First-principles data

At the GGA-PBEsol level, AsCaGeRu₂ (I4mm) (-0.5% (100) biaxial strain) shows a volume of 17.5 Å³ per atom.

According to HISS, A15 Mo₃Pt has a volume of 15.1 Å³ per atom. Experimentally, Mo3Pt (Pm-3n) has a volume of 15.50 Å³/atom (diffraction).